{"compound": "PbCu₂O₂", "space_group": "C2/c, monoclinic", "method": "r2SCAN", "lattice constant a [Å]": 8.130, "lattice constant b [Å]": 8.335, "lattice constant c [Å]": 6.022, "cell angle β [degrees]": 132.56, "measured": "a = 8.223, b = 8.289, c = 6.015 Å (diffraction, on the paper's own axes)"}